BCN (space group #9) | HSE06 hybrid DFT | theoretical minimum direct band gap 1.83 eV
C2SF6 (space group #11) | HSE06 hybrid DFT | theoretical minimum direct band gap 6.54 eV
Y4Al3Cr3F30 (space group #148) | HSE06 hybrid DFT | theoretical minimum direct band gap 5.56 eV
In2GaAlO6 (space group P-1) | HSE06 hybrid DFT | theoretical minimum direct band gap 3.93 eV | theoretical band gap with SOC 3.83 eV
Al2Te2Se (space group #6) | HSE06 hybrid DFT | theoretical minimum direct band gap 1.31 eV | theoretical band gap with SOC 1.29 eV
MgGa2N2 (space group #166) | HSE06 hybrid DFT | theoretical minimum direct band gap 2.76 eV
ordered Mg0.4Cd0.2Zn0.4S (space group #6) | HSE06 hybrid DFT | theoretical minimum direct band gap 3.17 eV
SrLa2O4 (space group #62) | HSE06 hybrid DFT | theoretical minimum direct band gap 4.75 eV
Sr5MoO8 (space group #58) | HSE06 hybrid DFT | theoretical minimum direct band gap 2.91 eV
epsilon-lutetium sulfide | r2SCAN+rVV10 | theoretical minimum direct band gap 3.11 eV
CuGaSnS4 (space group #82) | HSE06 hybrid DFT | theoretical minimum direct band gap 1.79 eV | theoretical band gap with SOC 1.79 eV | mass per unit volume 4.10 g cm⁻³ | formation energy ΔE_cp relative to the most competing phases 40 meV atom⁻¹
PbFCl-type neodymium oxychloride | r2SCAN0 (remark: 4f levels left out) | theoretical minimum direct band gap 7.16 eV [observed: NdOCl (P4/nmm): band gap = 4.57 eV (nanostructure)]